Simulation summary

With HSE06@PBE, we obtain for Sn2HfS6 [P-3m1, no. 164] (-2% equibiaxial strain in (0001)) a calculated minimum direct energy gap of 2.496 eV.

With r²SCAN, we obtain for Ga2InN3 [R3, no. 146] a calculated minimum direct energy gap of 1.193 eV.

With GGA-PBE, we obtain for NaLiNb2O6 [R3] (+2.4% biaxial strain in the (0001) plane) a calculated minimum direct energy gap of 3.101 eV.

Calculations on calcio-olivine (Ca2SiO4) (-4.5% equibiaxial strain in (001)) with HSE06@PBE yield a calculated minimum direct energy gap of 6.293 eV.

With HSE06@PBE, we obtain for ordered LiTa0.5Nb0.5O3 [R3, no. 146] (+1% equibiaxial strain in (0001)) a calculated minimum direct energy gap of 5.447 eV.

In the lab, GaAlO3 (alloy, R-3c) shows a band gap of 6.45 eV (film, XPS energy-loss onset). Calculations on beta-GaAlO3 [C2/m] (+2.4% biaxial strain in the (010) plane) with PBE+D3 yield a calculated minimum direct energy gap of 2.739 eV.

Calculations on MgAl2ZrO6 [I-42m] (at 5 GPa) with HSE06@PBE yield a calculated minimum direct energy gap of 4.723 eV.

In experiments on Si (diamond, Fd-3m), the smallest direct gap is 3.4 eV (approximate). With rSCAN, we obtain for 2H-Si a calculated minimum direct energy gap of 1.355 eV.